First-principles data

WMoN in R3m (at 3 GPa) was studied in GGA-PBEsol, where its lattice constant a equals 2.867 Å, its lattice constant c equals 14.87 Å, its density equals 13.83 g/cm³, its mean distance to the nearest neighbour equals 2.136 Å, its shortest distance from Mo to its first shell of neighbours equals 2.135 Å and its longest distance from Mo to its first shell of neighbours equals 2.135 Å.
Within PET-MAD-S 1.6 (machine-learned potential), an ultrathin sheet of GaSBr (both in-plane lattice constants changed by +1%) is found to have a lowest optical phonon at the zone centre (negative if imaginary) of 17.18 cm⁻¹.
Within GGA-PBE, an ultrathin sheet of SbP (antimony phosphide) (both in-plane lattice constants changed by +4.5%) is found to have a mean distance to the nearest neighbour of 2.497 Å, a height between the outermost atoms of 2.386 Å, a shortest distance from Sb to its first shell of neighbours of 2.590 Å and a longest distance from Sb to its first shell of neighbours of 2.854 Å.
Ba2ZrTiO6 in Pmm2 was studied in GGA-PBEsol, where its mean electron effective mass equals 0.71 electron masses.
Within PBE+D3(BJ), portlandite CaH2O2 (-1.5% equibiaxial strain in (0001)) is found to have a volume of 10.4 Å³ per atom. As measured, unstrained CaH2O2 (P-3m1) has a volume of 11.04 Å³/atom (diffraction).
Within GGA-PBEsol, an ultrathin sheet of Pt3TeSSe4 (+1.6% uniaxial strain along the shortest lattice vector) is found to have a transverse strain in the plane of -0.432 %.
w-boron nitride was studied in HSEsol, where its calculated band gap equals 6.39 eV. Experimentally, BN (hexagonal, P63/mmc) has a band gap of 5.97 eV (bulk).
PtNi4CuAl6 in Pm (ε = +1.5% along [010], all other strain components zero) was studied in GGA-PBE, where its density of states within about 0.4 eV of the Fermi level equals 0.334 states/eV per atom.
HgZnSeTe in R3m was studied in GGA-PBEsol (remark: without LO-TO splitting), where its highest zone-center phonon frequency equals 183 cm⁻¹.
ordered Hg0.5Mg0.5Se in P3m1 (P3m1 configuration, 25% heteroatomic pairs) was studied in GGA-PBEsol, where its energy relative to the P63mc order equals -4.530 meV/atom.
Within SevenNet-0 (machine-learned potential), ordered MgSn0.5Ge0.5O3 in R3 is found to have a volume of 10.9 Å³ per atom.
Within PBE+D3(BJ), VSe2 (vanadium diselenide) in P-3m1 (+0.75% equibiaxial strain in (0001)) is found to have a lattice constant a of 3.318 Å, a lattice constant c of 5.957 Å, a density of 6.109 g/cm³, a mean distance to the nearest neighbour of 2.473 Å, a shortest distance from Se to its first shell of neighbours of 2.473 Å and a longest distance from Se to its first shell of neighbours of 2.473 Å. In the lab, unstrained VSe2 (1T, P-3m1) shows a = 3.35, c = 6.12 Å.
Within optB86b-vdW, ordered Hf0.5Zr0.5N in P-6m2 (remark: without LO-TO splitting) is found to have a highest zone-center phonon frequency of 644 cm⁻¹.
An ultrathin sheet of GeSe (germanium selenide) (both in-plane lattice constants changed by +2%) was studied in HSE06@PBE, where its calculated smallest direct gap equals 1.440 eV.
Pb3Al in P-6m2 was studied in GGA-PBE, where its density equals 9.363 g/cm³, its mean distance to the nearest neighbour equals 3.224 Å, its lattice constant a equals 3.538 Å and its mean distance from the Pb site to its 12 nearest neighbours equals 3.484 Å.
ordered RbCsSe1.5S1.5 in Cm was studied in PET-MAD-S 1.6 (machine-learned potential), where its formation energy equals -1.00 eV per atom.
Within PET-OMAD-S (machine-learned potential), HfGe2SiO8 in Cmm2 is found to have a volume of 9.8 Å³ per atom.
SnSe2 (tin diselenide) in Ibam was studied in PBE+D3(BJ), where its volume equals 31.3 Å³ per atom. Experimentally, SnSe2 (P-3m1) has a volume of 25.74 Å³/atom (diffraction).
CsCl-type thallium(I) iodide was studied in LDA, where its formation energy equals -0.85 eV per atom. When TlI (Cmcm) is measured, the formation enthalpy is -123.8 kJ/mol (298 K).
K2TaNbO6 in R3m (-4.5% biaxial strain in the (11-20) plane, other dimensions held) was studied in SevenNet-l3i5 (machine-learned potential), where its energy relative to the unstrained cell equals 64.70 meV/atom and its mean in-plane stress, positive in tension equals -20.31 GPa.
Within LDA, 2H-WTe2 in P63/mmc is found to have a calculated band gap of 0.77 eV. When WTe2 (1T') is measured, the band gap is 0.06 eV (monolayer, film, epitaxial, approximate, spin-orbit gap, STS and ARPES).
Within PBE+D3(BJ), 2H-tin disulfide (+0.8% equibiaxial strain in (0001)) (remark: without LO-TO splitting) is found to have a highest zone-center phonon frequency of 327 cm⁻¹. When unstrained SnS2 (P-3m1) is measured, the highest zone-centre phonon is 339 cm⁻¹ (single crystal, room-temperature far-infrared reflectivity).
Pb4SSe2Te in P3m1 was studied in GGA-PBEsol, where its elastic constant C11 equals 46.48 GPa, its elastic constant C12 equals 49.77 GPa, its elastic constant C13 equals 16.10 GPa, its elastic constant C33 equals 51.96 GPa and its elastic constant C44 equals 9.42 GPa.
Within GW (G0W0@PBE), InAl2As3 in P3m1 (using the GaAl2As3 cell parameters) is found to have a calculated band gap of 1.46 eV.
Within GGA-PBE, Ag2Zn in I4/mmm is found to have a density of states within about 0.2 eV of the Fermi level of 0.289 states/eV per atom and a mean Fermi velocity of 11.42 10⁵ m/s.
Within GGA-PBEsol, Pb3C2Ge in I-4m2 is found to have a density of 8.814 g/cm³, a mean distance to the nearest neighbour of 2.395 Å, a lattice constant a of 3.884 Å, a lattice constant c of 17.94 Å and a mean distance from the Pb site to its first shell of neighbours of 2.334 Å.
Within GGA-PBE, a sheet of HfSTe is found to have a density of states within about 0.2 eV of the Fermi level of 0.149 states/eV per atom and a mean in-plane Young's modulus of the sheet of 59.28 N/m.
Within AM05, TaNbC2 in P-6m2 (+2.25% biaxial strain in the (10-10) plane) (remark: doubtful: it includes the strain energy of another functional's geometry) is found to have an energy relative to the unstrained cell of 19.24 meV/atom.
TiAlSb2 in P-4m2 was studied in BLYP, where its net magnetic moment equals 0.24 μB per atom.
Within PBE0, Y2Al3BN6 in Cm is found to have a calculated band gap of 4.00 eV.
ordered Ta0.5Nb0.5P in Pmm2 (strained +5.4% in shear between [001] and [010]) was studied in rev-vdW-DF2, where its density of states within about 0.2 eV of the Fermi level equals 0.212 states/eV per atom, its energy relative to the unstrained cell equals 28.18 meV/atom and its shear stress equals 10.37 GPa.
Ba3SnTi2O9 in Cmmm was studied in PBE0, where its calculated smallest direct gap equals 4.595 eV.